Calculations on LaRh₆GeAs₃ in P6̄m2, no. 187 with r²SCAN yield a K_0 of 189 GPa.
With r²SCAN, we obtain for Sc2Ta3Hg2C4 in P63/mmc an E_f of -0.65 eV atom⁻¹.
Calculations on a Ca₂HfGeO₆(001) slab in P2₁/c, no. 14 (against: GaAs) with band alignment (HSE06, as a correction to r²SCAN) (remark: from the mean of two faces 1.8 eV apart; about 1.4 eV more on a face of like energy) yield a valence-band discontinuity ΔE_v seen by holes from GaAs (HSE06 hybrid functional) of 1.15 eV.
With r²SCAN+rVV10, we obtain for AgIn₃As₂Se₂ in P4̄m2, no. 115 a net spin moment of 0.00 μ_B/atom.
Calculations on W2Pt in P4/nmm with DFT-LDA yield a K_0 of 333 GPa.
With r²SCAN, with faces that a learned potential relaxed and DFT didn't, we obtain for In₂Ti₅O₁₂ in C2/m, no. 12 a formation energy of a 5 nm nanoparticle from MLIP-relaxed slabs (no DFT relaxation) of -2.802 eV atom⁻¹.
With r²SCAN, we obtain for a LaPaB₄C₂(101̄4) slab in R3̄m, no. 166 a surface energy σ of 1.65 J/m².
Calculations on a SrLa₆ThZr₆N₁₄(31̄2̄4) slab in R3̄, no. 148 with r²SCAN yield a surface energy σ of 0.90 J/m².
Calculations on CsNdNb₂O₇ in Pmc2₁, no. 26 with GGA-PBEsol yield a shear modulus of 36 GPa and an E-modulus of 92 GPa.
With HSE, we obtain for BiPS₄ in Ibca, no. 73 a calculated minimum direct band gap of 2.29 eV and a bandgap calculated with spin–orbit coupling (SOC) of 1.87 eV.
Calculations on a Be₄SeS₃(210) slab in Pmn2₁, no. 31 with r²SCAN yield a surface energy σ of 0.59 J/m².
Calculations on CaCu₂SnSe₄ in I4̄, no. 82 with r²SCAN yield a density ρ of 4.82 g/cc, a signed distance to the hull of all other phases (positive above) of 126 meV atom⁻¹ and an atomization energy per atom of 3.63 eV atom⁻¹.
Calculations on a dilute Cu solute in D8m W₅Si₃ with r²SCAN yield a solution enthalpy ΔH_sol of copper of -0.08 eV, a solution energy of Cu referenced to its chemical potential at saturation of -0.08 eV, a Cu-induced volume change per dopant atom of 0.4 Å^3 and an excess of the dissolution enthalpy at saturation over its element-referenced value of 0.00 eV.
Calculations on a (101̄0)-oriented surface of nickeline (NiAs) in P6₃/mmc, no. 194 with RPBE yield a DFT (RPBE) adsorption energy for H* of 0.13 eV.
Calculations on Mg₂IrB₂ in P4/mbm, no. 127 with r²SCAN yield a shear modulus of 85.1 GPa and an E-modulus of 215 GPa.
Calculations on Ca₃SnO in P6₃/mmc, no. 194 with HSE yield a calculated minimum direct band gap of 1.04 eV and a density ρ of 3.67 g/cc.
With a hybrid's calculation of manganese's light (HSE06 ΔSCF on r²SCAN+U's structure, scaled to measurement), we obtain for SrCaO₂ in P4/mmm, no. 123 a Mn²⁺ photoluminescence (PL) energy of 2.18 eV.
Calculations on AcRuO₃ in Pnma, no. 62 with r²SCAN+U yield a maximum local magnetic moment of 0.65 μB, a magnetisation μ_0M of 0.00 T and an energy of the lowest non-ferromagnetic order relative to the ferromagnetic state of -19 meV per magnetic atom.
Calculations on the (100) surface of SrSiO3 in Cmcm with band alignment in G0W0 (on r²SCAN's bands) yield an IP (G0W0, most stable surface) of 8.24 eV and a one-shot GW electron affinity at the most stable facet of 0.40 eV.
With r²SCAN+rVV10, we obtain for RbGaTe2 in C2/c a K_0 of 22 GPa.
With r²SCAN, we obtain for RhAgCdSi in F4̄3m, no. 216 a net spin moment of 0.00 μ_B/atom.
Calculations on a Ta₄Re₄C(111) slab in P4/mmm, no. 123 with r²SCAN yield a work function φ of 4.53 eV.
With HSE06 (on a learned potential's structures, which DFT didn't relax again where its forces were small, with any size correction from that potential's own relaxations, and in HSE06's lattice), we obtain for BiMg₂ScO₆ in R3, no. 146 (ion: Cu, by: interstitial, directions: 1) (remark: here with no correction for the supercell's size) a HSE06 migration barrier of interstitial Cu along the lowest-energy path of 1.21 eV.
With r²SCAN, we obtain for HfZr₂PS₄ in R3̄m, no. 166 a K_0 of 33 GPa.
With HSE, we obtain for Th₂As₂S in Pnma, no. 62 a calculated band gap of 0.00 eV.
Experimentally, PdAs2 (Pa-3) has a density of 7.935 g/cm³ (pyrite, 298 K). With r²SCAN, we obtain for PdAs₂ in Pa3̄, no. 205 a density ρ of 7.77 g/cc, a signed distance to the hull of all other phases (positive above) of -97 meV atom⁻¹, an atomization energy per atom of 3.63 eV atom⁻¹ and a total density of states (TDOS) at E_F of 0.15 per eV per atom.
Calculations on a neutral O monovacancy in Ag₃Be₆O₆(BO₃) in P6̄2m, no. 189 (O-rich) with HSE yield a ΔE_f of 4.11 eV.
Calculations on Ti8C3N4 in P4332 with r²SCAN yield a net spin moment of 0.00 μ_B/atom.
Calculations on Eu3GaO in P21/m with r²SCAN yield a cell volume per atom of 24.3 A^3/atom.
Calculations on Cs₄NbAsS₃ in P1, no. 1 with HSE06+D3 yield an E_f of -1.18 eV atom⁻¹.
With G0W0 from r²SCAN (with r²SCAN's spin-orbit coupling added), we obtain for Sr₄As₂O in I4/mmm, no. 139 a calculated minimum direct band gap (G0W0+SOC) of 2.40 eV and a calculated minimum direct gap minus fundamental gap from G0W0 with spin-orbit coupling of 0.06 eV.
With DD-r²SCANH with spin-orbit coupling, we obtain for RbGaH₃ in P2₁/c, no. 14 a DD-r²SCANH E_g(min. direct) − E_g(fundamental) of 0.12 eV.